ScCuS$_{2}$ in P$\bar{4}$2$_{1}$m, No. 113 by r²SCAN → average volume per atom 17.7 A^3/atom [measured: ScCuS2 (P3m1): volume 18.40 Å³/atom (diffraction)]
Ba$_{3}$Zn$_{2}$O$_{5}$ in Immm, No. 71 by r²SCAN (remark: without LO-TO splitting) → highest optical phonon frequency at Γ 493 cm⁻¹